First-principles data

Task: estimate the TPSS result for Al2Pd in #225 (remark: without LO-TO splitting).
Answer: highest phonon wavenumber at q = 0 (without LO–TO splitting) 279 cm⁻¹

Q: What does PBE give for GaSb (-1.5% biaxial strain parallel to (111)) (remark: without LO-TO splitting)?
A: The highest phonon wavenumber at q = 0 (without LO–TO splitting) is 218 cm⁻¹.
In the lab, GaSb (F-43m) shows a highest zone-centre phonon of 226 cm⁻¹ (by Raman scattering, on a bulk sample).

Q: What does PBE give for CuAu-ordered InCuS2 (ε = +2% along [100], all other strain components zero) (remark: without LO-TO splitting)?
A: The highest phonon wavenumber at q = 0 (without LO–TO splitting) is 280 cm⁻¹.
In experiments on unstrained InCuS2 (I-42d), the highest zone-centre phonon is 328 cm⁻¹ (infrared spectroscopy).

Task: estimate the r2SCAN result for InN (remark: without LO-TO splitting).
Answer: highest phonon wavenumber at q = 0 (without LO–TO splitting) 571 cm⁻¹
As measured, InN (F-43m) has a highest zone-centre phonon of 457 cm⁻¹ (film, Raman scattering).

Task: estimate the r2SCAN result for Cu3Au-type Cu3Pd (+2% biaxial strain parallel to (111)) (remark: without LO-TO splitting).
Answer: highest phonon wavenumber at q = 0 (without LO–TO splitting) 240 cm⁻¹

Q: What does MACE-MPA-0 (machine-learned potential) give for SnCdSSe in #123 (remark: without LO-TO splitting)?
A: The highest phonon wavenumber at q = 0 (without LO–TO splitting) is 143 cm⁻¹.

Task: estimate the PBE result for ordered ZnS0.5Te0.5 in #156 (remark: without LO-TO splitting).
Answer: highest phonon wavenumber at q = 0 (without LO–TO splitting) 281 cm⁻¹

Task: estimate the GFN1-xTB (tight binding) result for AlGa5N6 in #8 (remark: without LO-TO splitting).
Answer: highest phonon wavenumber at q = 0 (without LO–TO splitting) 511 cm⁻¹

Q: What does r2SCAN give for ZnHgSeTe in #156 (+3% biaxial strain parallel to (11-20)) (remark: without LO-TO splitting)?
A: The highest phonon wavenumber at q = 0 (without LO–TO splitting) is 186 cm⁻¹.

Task: estimate the LDA result for Sb2AlP3 in #164 (remark: without LO-TO splitting).
Answer: highest phonon wavenumber at q = 0 (without LO–TO splitting) 273 cm⁻¹

Task: estimate the PBE result for a 2D form of NbS2 (remark: without LO-TO splitting).
Answer: highest phonon wavenumber at q = 0 (without LO–TO splitting) 377 cm⁻¹

Q: What does PBEsol give for PbLi3 in #225 (remark: without LO-TO splitting)?
A: The highest phonon wavenumber at q = 0 (without LO–TO splitting) is 343 cm⁻¹.

Task: estimate the PBE result for ordered Zr0.5Ti0.5N in #123 (under 3 GPa pressure) (remark: without LO-TO splitting).
Answer: highest phonon wavenumber at q = 0 (without LO–TO splitting) 561 cm⁻¹

Q: What does MACE-MPA-0 (machine-learned potential) give for ferroelectric NbLiO3 in #161 (remark: without LO-TO splitting)?
A: The highest phonon wavenumber at q = 0 (without LO–TO splitting) is 844 cm⁻¹.
When NbLiO3 (R-3) is measured, the highest zone-centre phonon is 738 cm⁻¹ (powder, Raman scattering).

Q: What does SevenNet-l3i5 (machine-learned potential) give for ZnSiO3 in Pmn21 (remark: without LO-TO splitting)?
A: The highest phonon wavenumber at q = 0 (without LO–TO splitting) is 1186 cm⁻¹.

Q: What does PET-MAD-S 1.6+D3(BJ) (machine-learned potential) give for GaTe in R3m (remark: without LO-TO splitting)?
A: The highest phonon wavenumber at q = 0 (without LO–TO splitting) is 292 cm⁻¹.
In experiments on GaTe (monoclinic layered, C2/m), the highest zone-centre phonon is 283 cm⁻¹ (single crystal, 300 K, micro-Raman).